Simulation summary

MACE-MPA-0+D3(BJ) (machine-learned potential) run on tetradymite-type Sb2SeTe2, under biaxial strain of +1.5% in the (0001) plane finished: average volume per atom = 30.0 Å3/atom; vs measured: unstrained Sb2SeTe2 (R-3m): volume 30.32 Å³/atom (302 K, diffraction)
WC run on B2 AgZn finished: average volume per atom = 15.2 Å3/atom; vs measured: volume 15.72 Å³/atom (diffraction)
MACE-MPA-0+D3(BJ) (machine-learned potential) run on LuAlO3 (LuAP) [Cm] finished: average volume per atom = 11.7 Å3/atom
PET-OMAD-S (machine-learned potential) run on ordered In0.5Ga0.5Sb [P3m1] finished: average volume per atom = 31.5 Å3/atom
EAM (force field) run on Pt3CuAl4 [R3] finished: average volume per atom = 14.9 Å3/atom
DFT-r2SCAN run on galena (lead sulfide) finished: average volume per atom = 26.6 Å3/atom; vs measured: volume 25.91 Å³/atom (150 K, diffraction)
SevenNet-l3i5 (machine-learned potential) run on ordered CuS0.5Se0.5 [P3m1], under biaxial strain of -2% in the (100) plane finished: average volume per atom = 18.0 Å3/atom
SevenNet-l3i5 (machine-learned potential) run on PdNi2 [P63/mmc] finished: average volume per atom = 12.7 Å3/atom
DFT-r2SCAN run on Be (beryllium) [P6_3/mmc] finished: average volume per atom = 8.0 Å3/atom; vs measured: volume 8.11 Å³/atom (diffraction)
DFT-PBEsol run on HfNbVTiO8 [Pmmm] finished: average volume per atom = 11.1 Å3/atom
GFN1-xTB (tight binding) run on ordered Si0.5Ge0.5 [I-4m2] finished: average volume per atom = 17.9 Å3/atom
DFT (LDA) run on δ-tungsten mononitride, +1.2% strain applied along the [1-100] axis finished: average volume per atom = 9.9 Å3/atom; vs measured: unstrained WN (P-6m2): volume 10.23 Å³/atom (diffraction)
PET-OMat-S (machine-learned potential) run on Hf3Ti4N7 [Immm] finished: average volume per atom = 10.6 Å3/atom
PBE+U run on CaV4O7 [C2/c] finished: average volume per atom = 15.2 Å3/atom
PBE+U run on Li3Fe2NiO6 [C2/m] finished: average volume per atom = 9.2 Å3/atom
DFT (LDA) run on ReMoS2Te2 [P3m1] finished: average volume per atom = 19.8 Å3/atom